Relaxed structures from a DFT study of interstitial P in C (Fd-3m)

They can include metastable forms and reference structures, such as a clean host or a free molecule. Learned potentials proposed many of the starting structures, and made any amorphous part.

A periodic cell (C128P, charge +1), relaxed in r2SCAN with forces of up to 0.54 eV/Å left:
129
Lattice="7.1195 -7.1195 0 7.1195 0 7.1195 0 -7.1195 7.1195" pbc="T T T"
C 3.087 -2.2 1.341
C 1.34 -0.445 1.298
C 4.752 -3.899 1.439
C 6.5 -5.502 1.544
C 7.561 -8.442 2.208
C 5.787 -6.636 2.226
C 2.206 -3.105 2.232
C 3.952 -4.868 2.271
C 6.686 -7.546 3.104
C 4.889 -5.772 3.126
C 8.437 -5.762 3.12
C 3.086 -3.997 3.137
C 1.324 -2.22 3.119
C 4.865 -2.19 3.147
C 3.092 -0.43 3.113
C 6.662 -3.936 3.183
C 7.56 -10.25 4.016
C 5.802 -8.457 4.001
C 9.328 -8.449 4.01
C 4.039 -6.679 3.982
C 7.561 -6.663 4.007
C 2.237 -4.904 3.993
C 5.778 -4.877 4.026
C 3.981 -3.106 4.024
C 3.173 -5.808 4.847
C 6.685 -9.354 4.911
C 4.919 -7.571 4.886
C 8.45 -7.558 4.899
C 6.675 -5.777 4.9
C 10.235 -5.78 4.897
C 1.339 -4.041 4.894
C 4.888 -3.998 4.906
C 8.46 -4.002 4.898
C 3.091 -2.226 4.909
C 6.679 -2.24 4.877
C 4.876 -0.451 4.888
C 0.624 -5.173 5.575
C 2.374 -6.778 5.679
C 9.315 -10.251 5.804
C 5.786 -10.232 5.821
C 4.039 -8.476 5.778
C 7.561 -8.451 5.794
C 11.112 -8.456 5.788
C 5.791 -6.673 5.784
C 9.344 -6.67 5.787
C 4.012 -4.902 5.777
C 7.567 -4.892 5.786
C 5.785 -3.116 5.783
C 1.571 -5.958 6.501
C 3.174 -7.611 6.649
C 6.716 -0.543 6.567
C 4.888 -9.331 6.686
C 8.436 -9.337 6.696
C 6.675 -7.557 6.681
C 10.235 -7.56 6.677
C 4.902 -5.785 6.672
C 8.458 -5.781 6.676
C 11.995 -5.763 6.694
C 3.116 -4.007 6.668
C 6.678 -4.005 6.673
C 10.232 -3.996 6.683
C 4.899 -2.225 6.669
C 8.467 -2.244 6.658
C 6.501 -10.912 6.954
P 7.125 -12.457 7.119
C 0.626 -6.883 7.284
C 9.368 -12.033 7.544
C 12.928 -8.459 7.543
C 3.952 -10.186 7.589
C 11.129 -10.236 7.561
C 2.237 -8.465 7.553
C 9.346 -8.451 7.57
C 5.778 -8.432 7.58
C 4.013 -6.681 7.556
C 7.567 -6.67 7.565
C 11.129 -6.67 7.571
C 5.787 -4.895 7.562
C 9.343 -4.891 7.566
C 7.57 -3.119 7.558
C 5.554 -11.841 7.736
C 7.528 -10.131 7.673
C 10.252 -9.34 8.45
C 12.049 -7.545 8.435
C 6.684 -2.225 8.444
C 8.442 -11.081 8.496
C 6.663 -9.273 8.523
C 4.889 -7.552 8.459
C 8.46 -7.559 8.455
C 3.116 -5.79 8.45
C 6.677 -5.784 8.452
C 10.232 -5.775 8.461
C 4.901 -4.006 8.451
C 8.454 -4.003 8.454
C 9.317 -13.774 9.326
C 11.129 -12.015 9.34
C 12.914 -10.237 9.339
C 11.153 -8.451 9.33
C 5.785 -6.674 9.342
C 9.357 -6.678 9.333
C 7.569 -4.899 9.339
C 7.529 -11.904 9.445
C 5.745 -10.172 9.405
C 9.369 -10.225 9.352
C 3.981 -8.432 9.351
C 7.566 -8.434 9.363
C 10.252 -11.127 10.237
C 8.468 -9.347 10.231
C 12.036 -9.348 10.229
C 6.679 -7.581 10.217
C 10.264 -7.57 10.213
C 4.898 -5.788 10.232
C 8.467 -5.799 10.213
C 6.683 -4.012 10.232
C 11.113 -13.789 11.121
C 9.346 -12.007 11.126
C 12.927 -12.034 11.118
C 7.565 -10.215 11.142
C 11.153 -10.246 11.126
C 9.38 -8.485 11.091
C 5.776 -8.449 11.128
C 7.582 -6.74 11.055
C 6.716 -5.891 11.913
C 12.048 -11.141 12.032
C 10.263 -9.363 12.007
C 8.5 -7.624 11.952
C 7.582 -8.521 12.837
C 12.922 -13.833 12.864
C 11.128 -12.006 12.907
C 9.357 -10.244 12.899

A periodic cell (C128P, charge +3), relaxed in r2SCAN with forces of up to 0.47 eV/Å left:
129
Lattice="7.1195 -7.1195 0 7.1195 0 7.1195 0 -7.1195 7.1195" pbc="T T T"
C 6.682 -5.772 1.345
C 4.901 -3.992 1.347
C 3.107 -2.238 1.309
C 1.311 -0.431 1.309
C 7.555 -8.439 2.215
C 5.789 -6.664 2.229
C 4.01 -4.895 2.228
C 2.222 -3.118 2.221
C 2.981 -0.584 2.97
C 6.679 -7.552 3.116
C 4.901 -5.782 3.119
C 8.469 -5.786 3.131
C 3.112 -4.02 3.11
C 6.691 -4.016 3.12
C 4.908 -2.302 3.069
C 1.314 -2.237 3.103
C 3.884 -0.323 3.897
C 7.579 -10.207 4.01
C 9.273 -8.528 4.029
C 5.791 -8.434 4.011
C 4.009 -6.667 4.009
C 7.569 -6.669 4.011
C 2.228 -4.895 4.009
C 5.793 -4.9 4.008
C 3.997 -3.158 3.998
C 4.729 -0.919 4.73
C 6.688 -9.317 4.901
C 8.453 -7.559 4.899
C 4.902 -7.55 4.901
C 3.121 -5.781 4.899
C 6.682 -5.781 4.902
C 1.346 -3.994 4.898
C 4.9 -4.021 4.899
C 8.454 -3.987 4.905
C 3.066 -2.307 4.909
C 6.703 -2.258 4.896
C 10.147 -5.64 5.056
C 7.603 -11.969 5.805
C 9.33 -10.263 5.807
C 5.807 -10.192 5.809
C 4.01 -8.435 5.791
C 7.57 -8.442 5.801
C 2.228 -6.664 5.789
C 5.791 -6.668 5.791
C 9.332 -6.667 5.823
C 4.007 -4.9 5.793
C 7.568 -4.891 5.791
C 5.789 -3.132 5.79
C 11.076 -8.574 5.85
C 6.633 -0.425 6.634
C 6.692 -11.094 6.694
C 4.901 -9.317 6.688
C 8.463 -9.339 6.687
C 3.117 -7.551 6.677
C 6.684 -7.551 6.684
C 10.244 -7.562 6.687
C 1.346 -5.773 6.681
C 4.904 -5.781 6.68
C 8.448 -5.777 6.697
C 3.119 -4.017 6.691
C 6.682 -4.004 6.679
C 10.215 -3.922 6.73
C 4.897 -2.259 6.701
C 8.439 -2.197 6.672
C 12.012 -5.689 6.761
C 7.543 -13.774 7.544
C 12.886 -8.435 7.549
C 5.803 -11.969 7.605
C 9.352 -12.014 7.582
C 4.006 -10.207 7.58
C 7.578 -10.219 7.582
C 11.123 -10.245 7.582
C 9.35 -8.452 7.58
C 2.215 -8.439 7.554
C 5.798 -8.442 7.572
C 4.01 -6.668 7.568
C 7.573 -6.665 7.574
C 11.13 -6.66 7.581
C 5.791 -4.889 7.567
C 9.341 -4.875 7.58
C 7.56 -3.098 7.56
C 6.698 -5.776 8.446
C 6.674 -2.198 8.439
C 8.468 -11.118 8.469
C 6.685 -9.338 8.465
C 10.244 -9.339 8.466
C 4.899 -7.558 8.451
C 8.463 -7.556 8.464
C 12.018 -7.55 8.459
C 3.13 -5.785 8.466
C 10.234 -5.774 8.462
C 4.908 -3.986 8.453
C 8.455 -3.992 8.453
C 9.324 -13.79 9.324
C 11.135 -11.981 9.346
C 5.803 -10.263 9.333
C 12.911 -10.195 9.334
C 4.021 -8.527 9.272
C 11.126 -8.439 9.348
C 5.822 -6.666 9.33
C 9.349 -6.666 9.35
C 7.579 -4.875 9.34
C 7.582 -12.014 9.355
C 9.353 -10.224 9.354
C 7.577 -8.451 9.353
C 5.049 -5.645 10.138
C 10.248 -11.104 10.25
C 8.466 -9.339 10.245
C 12.025 -9.315 10.235
C 6.685 -7.56 10.245
C 10.24 -7.552 10.239
C 8.463 -5.773 10.232
C 6.728 -3.925 10.21
C 9.345 -11.981 11.138
C 13.028 -11.879 11.101
C 7.58 -10.244 11.127
C 11.127 -10.195 11.128
C 5.848 -8.572 11.079
C 9.347 -8.439 11.127
C 7.58 -6.658 11.131
P 11.657 -13.255 11.659
C 12.031 -11.036 12.032
C 10.235 -9.316 12.023
C 8.458 -7.55 12.017
C 6.761 -5.69 12.012
C 12.91 -13.594 12.911
C 9.333 -10.196 12.912
C 7.548 -8.434 12.887
C 11.097 -11.879 13.034

A periodic cell (C128P, net moment 1 μB), relaxed in r2SCAN with forces of up to 0.50 eV/Å left:
129
Lattice="7.1195 -7.1195 0 7.1195 0 7.1195 0 -7.1195 7.1195" pbc="T T T"
C 3.084 -2.197 1.341
C 1.355 -0.441 1.296
C 6.45 -5.501 1.522
C 4.722 -3.887 1.451
C 7.565 -8.435 2.205
C 5.771 -6.634 2.221
C 2.204 -3.102 2.236
C 3.94 -4.865 2.277
C 6.68 -7.544 3.096
C 4.885 -5.776 3.125
C 8.433 -5.766 3.11
C 3.084 -3.997 3.141
C 1.323 -2.217 3.121
C 3.096 -0.426 3.116
C 6.662 -3.943 3.171
C 4.868 -2.187 3.151
C 7.565 -10.252 4.023
C 5.802 -8.459 3.999
C 9.331 -8.448 4.01
C 4.041 -6.679 3.978
C 7.56 -6.665 4.001
C 2.241 -4.9 3.994
C 5.779 -4.878 4.019
C 3.984 -3.104 4.027
C 3.186 -5.812 4.842
C 6.68 -9.36 4.914
C 4.921 -7.574 4.883
C 8.447 -7.561 4.897
C 6.676 -5.777 4.896
C 10.228 -5.779 4.896
C 1.355 -4.042 4.897
C 4.894 -3.997 4.903
C 8.456 -4.002 4.893
C 3.096 -2.222 4.912
C 6.683 -2.235 4.879
C 4.882 -0.441 4.897
C 0.675 -5.175 5.597
C 2.403 -6.79 5.668
C 9.326 -10.251 5.803
C 5.77 -10.235 5.824
C 4.042 -8.479 5.777
C 7.56 -8.456 5.792
C 11.116 -8.451 5.792
C 5.795 -6.676 5.781
C 9.338 -6.672 5.786
C 4.023 -4.902 5.773
C 7.566 -4.892 5.784
C 5.789 -3.112 5.782
C 1.614 -5.972 6.485
C 3.186 -7.616 6.646
C 6.728 -0.523 6.587
C 4.884 -9.332 6.681
C 8.434 -9.347 6.692
C 6.675 -7.561 6.68
C 10.228 -7.562 6.679
C 4.908 -5.787 6.67
C 8.454 -5.781 6.676
C 11.966 -5.747 6.71
C 3.133 -4.009 6.668
C 6.679 -4.003 6.673
C 10.222 -3.992 6.683
C 4.904 -2.219 6.672
C 8.466 -2.238 6.66
C 6.451 -10.934 6.954
P 7.123 -12.458 7.119
C 0.675 -6.862 7.284
C 9.398 -12.048 7.529
C 12.931 -8.449 7.547
C 3.94 -10.18 7.593
C 11.136 -10.234 7.56
C 2.241 -8.463 7.557
C 9.34 -8.457 7.567
C 5.779 -8.438 7.579
C 4.023 -6.684 7.555
C 7.566 -6.673 7.565
C 11.112 -6.668 7.571
C 5.792 -4.895 7.562
C 9.337 -4.889 7.568
C 7.569 -3.115 7.559
C 7.517 -10.153 7.651
C 5.512 -11.823 7.754
C 10.248 -9.344 8.447
C 12.039 -7.545 8.435
C 3.133 -5.79 8.449
C 6.685 -2.22 8.447
C 8.443 -11.106 8.47
C 6.662 -9.287 8.514
C 4.894 -7.555 8.46
C 8.456 -7.564 8.456
C 6.679 -5.784 8.455
C 10.222 -5.774 8.465
C 4.907 -4.005 8.453
C 8.45 -4 8.457
C 9.326 -13.774 9.325
C 11.136 -12.017 9.343
C 9.363 -10.234 9.342
C 12.918 -10.235 9.342
C 11.148 -8.454 9.327
C 5.789 -6.675 9.345
C 9.351 -6.679 9.336
C 7.57 -4.899 9.343
C 7.517 -11.925 9.423
C 5.737 -10.172 9.405
C 3.984 -8.431 9.354
C 7.562 -8.441 9.36
C 10.248 -11.129 10.232
C 8.467 -9.353 10.224
C 12.033 -9.348 10.229
C 6.683 -7.579 10.223
C 10.261 -7.572 10.212
C 4.904 -5.786 10.239
C 8.466 -5.797 10.22
C 6.685 -4.011 10.238
C 11.116 -13.786 11.126
C 9.341 -12.01 11.119
C 12.931 -12.03 11.128
C 7.562 -10.217 11.136
C 11.148 -10.25 11.123
C 9.377 -8.489 11.087
C 5.777 -8.443 11.134
C 7.582 -6.733 11.068
C 6.728 -5.87 11.935
C 12.039 -11.141 12.033
C 10.261 -9.365 12.004
C 8.508 -7.624 11.953
C 7.583 -8.509 12.844
C 12.921 -13.809 12.888
C 11.112 -12.006 12.909
C 9.351 -10.242 12.898

A periodic cell (C128P, charge +2, net moment 1 μB), relaxed in r2SCAN with forces of up to 0.60 eV/Å left:
129
Lattice="7.1195 -7.1195 0 7.1195 0 7.1195 0 -7.1195 7.1195" pbc="T T T"
C 6.684 -5.771 1.344
C 4.902 -3.993 1.345
C 3.109 -2.249 1.299
C 1.312 -0.433 1.309
C 7.554 -8.443 2.213
C 5.791 -6.663 2.228
C 4.01 -4.894 2.227
C 2.219 -3.122 2.217
C 2.985 -0.626 2.956
C 6.683 -7.551 3.115
C 4.902 -5.781 3.119
C 8.479 -5.788 3.133
C 3.111 -4.021 3.109
C 6.692 -4.017 3.12
C 4.904 -2.303 3.067
C 1.304 -2.249 3.103
C 3.865 -0.367 3.932
C 7.577 -10.209 4.006
C 9.27 -8.531 3.997
C 5.793 -8.43 4.01
C 4.01 -6.665 4.01
C 7.574 -6.667 4.01
C 2.226 -4.895 4.009
C 5.794 -4.901 4.009
C 3.997 -3.16 3.998
C 4.747 -0.944 4.741
C 6.692 -9.313 4.9
C 8.465 -7.556 4.889
C 4.903 -7.548 4.901
C 3.119 -5.781 4.9
C 6.686 -5.781 4.902
C 1.345 -3.993 4.899
C 4.901 -4.023 4.9
C 8.456 -3.986 4.902
C 3.068 -2.307 4.905
C 6.707 -2.268 4.891
C 10.159 -5.606 5.067
C 7.6 -11.969 5.804
C 9.333 -10.262 5.803
C 5.808 -10.183 5.809
C 4.01 -8.431 5.793
C 7.578 -8.437 5.797
C 2.227 -6.663 5.79
C 5.793 -6.666 5.792
C 9.344 -6.658 5.816
C 4.008 -4.901 5.794
C 7.571 -4.891 5.792
C 5.791 -3.137 5.792
C 11.095 -8.579 5.857
C 6.625 -0.423 6.626
C 6.694 -11.09 6.693
C 4.903 -9.313 6.69
C 8.466 -9.337 6.684
C 3.116 -7.55 6.679
C 10.252 -7.561 6.682
C 6.686 -7.55 6.685
C 1.345 -5.771 6.682
C 4.903 -5.782 6.684
C 8.451 -5.779 6.697
C 3.121 -4.018 6.692
C 6.681 -4.008 6.68
C 10.22 -3.917 6.729
C 4.896 -2.268 6.71
C 8.437 -2.196 6.669
C 12.013 -5.681 6.751
C 7.541 -13.775 7.541
C 12.885 -8.436 7.548
C 5.804 -11.968 7.603
C 9.355 -12.014 7.585
C 4.004 -10.208 7.576
C 7.58 -10.216 7.582
C 11.127 -10.248 7.587
C 2.213 -8.443 7.552
C 5.797 -8.437 7.576
C 9.353 -8.449 7.576
C 4.01 -6.667 7.572
C 7.572 -6.664 7.576
C 11.133 -6.656 7.575
C 5.79 -4.891 7.572
C 9.342 -4.874 7.578
C 7.56 -3.1 7.559
C 6.673 -2.198 8.437
C 8.47 -11.117 8.47
C 6.684 -9.337 8.465
C 10.245 -9.337 8.466
C 4.891 -7.559 8.46
C 8.463 -7.556 8.463
C 12.019 -7.547 8.456
C 3.133 -5.786 8.473
C 6.694 -5.779 8.454
C 10.236 -5.773 8.46
C 4.905 -3.987 8.457
C 8.454 -3.995 8.452
C 9.334 -13.802 9.329
C 5.8 -10.262 9.334
C 12.912 -10.194 9.334
C 3.993 -8.532 9.262
C 11.127 -8.435 9.348
C 5.809 -6.662 9.348
C 9.348 -6.664 9.349
C 7.577 -4.874 9.343
C 7.586 -12.015 9.357
C 11.141 -11.977 9.352
C 9.354 -10.22 9.356
C 7.574 -8.449 9.354
C 8.465 -9.337 10.245
C 12.026 -9.312 10.234
C 10.239 -7.549 10.239
C 8.46 -5.773 10.234
C 5.056 -5.621 10.167
C 6.728 -3.922 10.216
C 10.251 -11.097 10.251
C 6.68 -7.563 10.25
C 9.35 -11.973 11.144
C 13.026 -11.867 11.099
C 7.584 -10.246 11.13
C 11.13 -10.189 11.131
C 5.848 -8.583 11.09
C 9.346 -8.435 11.128
C 7.572 -6.655 11.134
P 11.601 -13.301 11.621
C 12.038 -11.028 12.034
C 10.236 -9.312 12.024
C 8.455 -7.547 12.017
C 6.749 -5.682 12.011
C 12.891 -13.586 12.891
C 9.333 -10.193 12.912
C 7.544 -8.435 12.884
C 11.099 -11.861 13.029

A periodic cell (C128P, charge +2, net moment 1 μB), relaxed in r2SCAN with forces of up to 0.47 eV/Å left:
129
Lattice="7.1195 -7.1195 0 7.1195 0 7.1195 0 -7.1195 7.1195" pbc="T T T"
C 6.642 -5.714 1.337
C 4.825 -3.936 1.314
C 1.55 -1.211 1.635
C 2.744 -1.929 1.85
C 5.795 -6.665 2.209
C 3.985 -4.871 2.215
C 7.487 -8.681 2.327
C 2.158 -3.182 2.382
C 6.695 -7.579 3.096
C 4.901 -5.764 3.097
C 8.454 -5.713 3.126
C 6.646 -3.97 3.101
C 4.874 -2.201 3.142
C 3.114 -4.025 3.159
C 3.12 -0.35 3.2
C 1.253 -2.352 3.293
C 5.804 -8.457 3.984
C 4.016 -6.659 3.981
C 7.584 -6.676 3.986
C 2.226 -4.913 4.034
C 5.782 -4.88 3.994
C 3.998 -3.107 4.029
C 7.523 -10.3 4.097
C 9.315 -8.446 4.07
C 4.934 -7.543 4.837
C 8.436 -4.027 4.841
C 6.673 -9.352 4.908
C 8.447 -7.554 4.921
C 3.129 -5.784 4.898
C 6.681 -5.783 4.872
C 10.236 -5.78 4.897
C 1.335 -4.027 4.937
C 4.898 -3.997 4.899
C 3.114 -2.214 4.924
C 6.672 -2.218 4.899
C 4.906 -0.433 4.922
C 4.087 -8.432 5.685
C 7.57 -12.014 5.798
C 5.808 -10.239 5.758
C 9.344 -10.228 5.803
C 7.555 -8.45 5.798
C 11.133 -8.447 5.803
C 2.24 -6.674 5.783
C 5.798 -6.666 5.764
C 9.345 -6.667 5.796
C 4.014 -4.885 5.788
C 7.563 -4.907 5.766
C 5.788 -3.114 5.79
C 4.95 -9.341 6.591
C 3.228 -7.504 6.616
C 10.236 -4.072 6.582
C 8.404 -2.36 6.596
C 6.675 -11.111 6.676
C 8.454 -9.332 6.684
C 6.671 -7.555 6.675
C 10.24 -7.558 6.683
C 4.92 -5.771 6.668
C 8.452 -5.785 6.675
C 12.019 -5.782 6.677
C 1.358 -5.739 6.657
C 3.131 -3.98 6.676
C 6.669 -4.034 6.666
C 4.908 -2.219 6.683
C 6.711 -0.449 6.711
C 4.003 -10.248 7.344
P 2.721 -8.959 7.342
C 7.546 -13.684 7.557
C 5.751 -11.969 7.559
C 9.364 -11.966 7.558
C 7.558 -10.216 7.566
C 11.137 -10.222 7.57
C 5.776 -8.452 7.558
C 12.921 -8.46 7.585
C 9.345 -8.444 7.569
C 7.56 -6.671 7.568
C 11.13 -6.67 7.568
C 4.046 -6.636 7.567
C 5.792 -4.9 7.562
C 9.351 -4.903 7.56
C 7.542 -3.179 7.562
C 1.437 -7.083 8.419
C 3.181 -5.691 8.448
C 8.456 -11.093 8.452
C 6.661 -9.328 8.452
C 10.241 -9.331 8.452
C 4.882 -7.56 8.465
C 8.453 -7.558 8.455
C 12.026 -7.56 8.453
C 6.673 -5.792 8.462
C 10.236 -5.782 8.454
C 4.905 -4.005 8.456
C 8.457 -4.026 8.475
C 6.637 -2.304 8.461
C 7.547 -11.963 9.343
C 11.157 -11.979 9.344
C 12.888 -10.271 9.346
C 5.741 -10.192 9.33
C 9.348 -10.215 9.34
C 7.558 -8.444 9.343
C 11.132 -8.448 9.339
C 9.343 -6.672 9.345
C 9.43 -13.595 9.379
C 5.783 -6.679 9.356
C 7.562 -4.915 9.36
C 3.977 -8.369 9.461
C 10.244 -11.107 10.226
C 8.45 -9.334 10.224
C 12.023 -9.346 10.221
C 6.675 -7.565 10.245
C 10.244 -7.556 10.223
C 4.902 -5.779 10.244
C 8.46 -5.794 10.249
C 6.666 -4.035 10.257
C 9.347 -11.998 11.117
C 12.908 -12.033 11.131
C 7.549 -10.22 11.107
C 11.139 -10.236 11.104
C 5.781 -8.445 11.142
C 9.348 -8.447 11.107
C 7.57 -6.683 11.136
C 11.132 -13.759 11.169
C 12.024 -11.134 12.002
C 10.245 -9.348 11.962
C 8.472 -7.571 12.02
C 6.687 -5.794 12.029
C 9.328 -10.321 12.8
C 12.925 -13.797 12.929
C 11.134 -12.047 12.871
C 7.583 -8.461 12.909

A periodic cell (C128P, charge +3), relaxed in r2SCAN with forces of up to 0.48 eV/Å left:
129
Lattice="7.1195 -7.1195 0 7.1195 0 7.1195 0 -7.1195 7.1195" pbc="T T T"
C 6.677 -5.781 1.332
C 1.305 -0.396 1.322
C 5.056 -3.888 1.38
C 3.007 -2.08 1.401
C 7.545 -8.427 2.21
C 5.82 -6.737 2.191
C 3.957 -5.526 2.188
C 4.008 -4.243 2.249
C 2.134 -3.001 2.24
C 6.678 -7.568 3.104
C 4.923 -5.93 3.134
C 8.442 -5.758 3.103
C 6.678 -3.974 3.105
C 1.286 -2.167 3.121
C 4.905 -2.14 3.129
C 3.102 -0.391 3.118
C 3.05 -3.789 3.168
C 7.55 -10.208 3.991
C 5.778 -8.45 3.99
C 9.327 -8.407 4.003
C 3.973 -6.726 4.027
C 7.553 -6.653 3.989
C 2.227 -4.864 3.978
C 5.76 -4.867 3.975
C 4.006 -3 4.049
C 6.681 -9.328 4.872
C 4.894 -7.554 4.882
C 8.44 -7.534 4.886
C 3.114 -5.759 4.875
C 6.658 -5.765 4.872
C 10.223 -5.775 4.872
C 1.326 -3.976 4.88
C 4.872 -3.976 4.877
C 8.431 -3.989 4.873
C 3.1 -2.166 4.907
C 6.664 -2.2 4.884
C 4.886 -0.407 4.892
C 5.801 -10.209 5.747
C 3.988 -8.406 5.746
C 7.558 -11.99 5.771
C 9.336 -10.209 5.772
C 7.557 -8.431 5.771
C 11.118 -8.433 5.772
C 9.332 -6.661 5.769
C 2.208 -6.644 5.764
C 5.772 -6.646 5.768
C 3.993 -4.869 5.768
C 7.545 -4.875 5.768
C 5.776 -3.095 5.769
C 4.981 -9.218 6.571
C 10.219 -7.582 6.636
C 10.157 -4.08 6.601
C 6.674 -11.097 6.666
C 8.445 -9.328 6.658
C 3.101 -7.519 6.656
C 6.68 -7.52 6.656
C 1.325 -5.757 6.659
C 4.886 -5.756 6.657
C 8.426 -5.781 6.661
C 11.992 -5.776 6.671
C 3.103 -3.984 6.658
C 6.663 -3.987 6.658
C 4.884 -2.216 6.655
C 8.434 -2.201 6.663
C 6.663 -0.426 6.664
C 7.552 -13.767 7.549
C 9.333 -11.99 7.549
C 11.115 -10.223 7.548
P 3.969 -10.142 7.514
C 9.33 -8.455 7.546
C 12.904 -8.464 7.541
C 2.176 -8.379 7.547
C 5.809 -8.383 7.548
C 11.123 -6.753 7.499
C 3.992 -6.636 7.548
C 5.774 -4.871 7.549
C 5.796 -12.013 7.575
C 7.562 -10.207 7.554
C 7.55 -6.653 7.552
C 9.312 -4.917 7.562
C 7.553 -3.098 7.551
C 8.446 -11.104 8.441
C 6.7 -9.284 8.444
C 10.222 -9.342 8.437
C 8.423 -7.575 8.438
C 12.017 -7.604 8.426
C 4.888 -7.514 8.439
C 10.155 -5.966 8.373
C 3.103 -5.753 8.44
C 6.664 -5.759 8.439
C 4.885 -3.988 8.44
C 6.666 -2.215 8.443
C 8.438 -3.98 8.457
C 9.33 -13.755 9.332
C 7.559 -11.992 9.333
C 11.114 -11.991 9.331
C 9.333 -10.222 9.333
C 12.895 -10.224 9.33
C 11.112 -8.469 9.331
C 7.56 -8.428 9.339
C 9.275 -6.747 9.344
C 5.777 -6.638 9.335
C 7.551 -4.874 9.333
C 5.864 -10.112 9.374
C 3.993 -8.372 9.361
C 10.223 -11.108 10.222
C 8.44 -9.335 10.224
C 12.007 -9.34 10.222
C 10.204 -7.601 10.233
C 6.672 -7.526 10.224
C 4.885 -5.756 10.223
C 8.447 -5.765 10.21
C 6.664 -3.985 10.224
C 11.114 -13.761 11.115
C 9.332 -11.994 11.11
C 12.896 -11.993 11.113
C 7.554 -10.215 11.119
C 11.112 -10.223 11.111
C 9.321 -8.46 11.12
C 5.788 -8.397 11.13
C 7.559 -6.647 11.117
C 12.005 -11.106 11.998
C 10.22 -9.337 12
C 8.443 -7.546 12.003
C 6.667 -5.757 12.005
C 12.9 -13.768 12.899
C 11.111 -12.026 12.869
C 9.305 -10.222 12.875
C 7.55 -8.43 12.892

A periodic cell (C128P, net moment 1 μB), relaxed in r2SCAN with forces of up to 0.61 eV/Å left:
129
Lattice="7.1195 -7.1195 0 7.1195 0 7.1195 0 -7.1195 7.1195" pbc="T T T"
C 6.684 -5.788 1.338
C 1.304 -0.395 1.322
C 5.201 -3.852 1.382
C 2.994 -2.054 1.407
C 3.885 -4.141 1.982
C 3.954 -5.447 2.143
C 7.534 -8.42 2.219
C 5.805 -6.721 2.214
C 2.121 -2.973 2.267
C 6.669 -7.566 3.102
C 4.901 -5.909 3.101
C 8.446 -5.76 3.109
C 6.699 -3.97 3.128
C 3.079 -3.749 3.128
C 1.265 -2.154 3.127
C 4.917 -2.149 3.126
C 3.104 -0.392 3.125
C 2.254 -4.843 3.946
C 7.541 -10.203 4
C 5.77 -8.448 3.998
C 9.318 -8.407 4.005
C 4 -6.71 4.009
C 7.544 -6.655 3.99
C 5.744 -4.877 3.953
C 3.997 -3.008 4.026
C 6.661 -9.333 4.888
C 4.873 -7.559 4.886
C 8.433 -7.536 4.888
C 3.123 -5.756 4.854
C 6.644 -5.763 4.866
C 10.225 -5.779 4.88
C 1.339 -3.976 4.866
C 4.873 -3.975 4.861
C 8.437 -3.986 4.886
C 3.109 -2.169 4.899
C 6.672 -2.198 4.887
C 4.891 -0.407 4.895
C 7.567 -11.983 5.765
C 5.774 -10.209 5.774
C 9.339 -10.209 5.764
C 3.994 -8.42 5.761
C 7.547 -8.436 5.775
C 11.112 -8.436 5.767
C 5.764 -6.655 5.765
C 9.323 -6.667 5.771
C 2.217 -6.638 5.758
C 3.995 -4.868 5.756
C 7.537 -4.883 5.766
C 5.774 -3.098 5.761
C 4.906 -9.26 6.613
C 10.223 -7.588 6.631
C 10.152 -4.089 6.601
C 6.683 -11.103 6.666
C 8.447 -9.333 6.656
C 3.103 -7.522 6.653
C 6.66 -7.537 6.662
C 1.329 -5.756 6.656
C 4.884 -5.757 6.652
C 8.413 -5.79 6.661
C 11.993 -5.77 6.69
C 3.107 -3.985 6.652
C 6.663 -3.987 6.657
C 4.886 -2.216 6.652
C 8.443 -2.2 6.669
C 6.668 -0.425 6.668
C 9.336 -11.99 7.548
C 11.115 -10.224 7.545
C 9.328 -8.458 7.544
C 12.898 -8.458 7.544
C 11.098 -6.752 7.504
C 7.538 -6.668 7.55
C 3.993 -6.639 7.547
C 5.773 -4.874 7.547
C 7.554 -13.766 7.555
C 5.826 -12.003 7.599
C 7.568 -10.206 7.555
C 2.182 -8.375 7.555
C 5.782 -8.41 7.552
C 9.303 -4.946 7.554
C 7.555 -3.099 7.553
P 3.957 -10.282 7.675
C 8.45 -11.106 8.443
C 10.223 -9.342 8.437
C 8.419 -7.582 8.441
C 12.012 -7.596 8.429
C 4.885 -7.52 8.444
C 10.148 -6 8.374
C 3.105 -5.756 8.441
C 6.665 -5.761 8.44
C 4.886 -3.989 8.44
C 6.665 -2.212 8.443
C 6.717 -9.278 8.456
C 8.445 -3.978 8.458
C 9.329 -13.757 9.336
C 7.565 -11.995 9.343
C 11.114 -11.992 9.334
C 9.335 -10.222 9.335
C 12.894 -10.223 9.333
C 11.112 -8.466 9.331
C 7.567 -8.425 9.332
C 9.281 -6.746 9.316
C 5.778 -6.641 9.336
C 7.556 -4.872 9.332
C 5.914 -10.126 9.385
C 3.987 -8.373 9.362
C 10.225 -11.109 10.227
C 8.447 -9.333 10.228
C 12.005 -9.341 10.226
C 10.212 -7.591 10.227
C 6.679 -7.525 10.225
C 4.887 -5.758 10.228
C 8.464 -5.762 10.2
C 6.666 -3.985 10.227
C 11.112 -13.763 11.121
C 9.333 -11.997 11.118
C 12.895 -11.992 11.118
C 7.567 -10.221 11.132
C 11.113 -10.224 11.12
C 9.332 -8.456 11.119
C 5.789 -8.4 11.127
C 7.567 -6.64 11.113
C 12.002 -11.111 12.01
C 10.223 -9.336 12.01
C 8.451 -7.542 12
C 6.673 -5.756 12.008
C 12.898 -13.763 12.909
C 11.104 -12.026 12.88
C 9.316 -10.232 12.887
C 7.556 -8.43 12.896
